cesium thallium niobium selenide CsTl2NbSe4 in I-42m
functional: DD-RSH-CAM
calculated minimum direct energy gap: 3.251 eV

scheelite-type ScVO4 in I41/a, -1% biaxial strain in the (110) plane
functional: DD-RSH-CAM
calculated minimum direct energy gap: 4.952 eV
experimental value: unstrained ScVO4 (I41/amd): optical gap = 3.49 eV (77 K, lowest band of the luminescence excitation spectrum)

MgCu2SiS4 in I-42m
functional: HSE06
calculated minimum direct energy gap: 2.979 eV
experimental value: MgCu2SiS4 (Pmn21): band gap = 3.2 eV (powder, UV/Vis/NIR diffuse reflectance)

ZnSiN2 in I-42d, +1% biaxial strain in the (001) plane
functional: HSE06
calculated minimum direct energy gap: 4.714 eV

BiSc3S2Te4 in R3m
functional: r²SCAN+D3(BJ)
calculated minimum direct energy gap: 1.260 eV

Sr2PbO4-type Cd2SnO4, (100) in-plane biaxial strain of -2.4%
functional: evGW@r²SCAN
calculated minimum direct energy gap: 2.200 eV

Li2GeMoN4 in I-4, (001) in-plane biaxial strain of +2%
functional: HSE06
calculated minimum direct energy gap: 2.873 eV
total energy per atom referenced to zero strain: 3.041 meV/atom
average of the two in-plane principal stresses (tension taken as positive): 2.027 GPa

Bi4Se3O4 in Amm2, -3.6% biaxial strain in the (010) plane
functional: DD-RSH-CAM
calculated minimum direct energy gap: 1.776 eV

Na3Li3TePo2 in Imm2, +0.75% uniaxial strain along [001]
functional: HISS+SOC
calculated minimum direct energy gap: 2.107 eV

Ag2Al2Se2TeS in P1, at 6 GPa
functional: HSE06
calculated minimum direct energy gap: 2.444 eV

TaNO in I4_1md, (001) in-plane biaxial strain of +0.75%
functional: TASK
calculated minimum direct energy gap: 2.782 eV
experimental value: unstrained TaNO (C2/m): smallest direct gap = 2.59 eV (powder, optical)

ordered SnS0.25Se0.25Te0.5 in R-3m, at the lattice parameters of Pb4SSeTe2
functional: B3LYP+SOC
calculated minimum direct energy gap: 0.828 eV

GeBi2SeTe3 in R3m, +3.6% biaxial strain in the (11-20) plane
functional: HISS
calculated minimum direct energy gap: 0.347 eV

ordered FrAuSe0.75S0.25 in Imm2
functional: TASK
calculated minimum direct energy gap: 3.149 eV

NaAgCdSiS2Se2 in P1
functional: HISS
calculated minimum direct energy gap: 2.934 eV

Cd2MgS3 in P63mc
functional: evGW0@r²SCAN
calculated minimum direct energy gap: 3.017 eV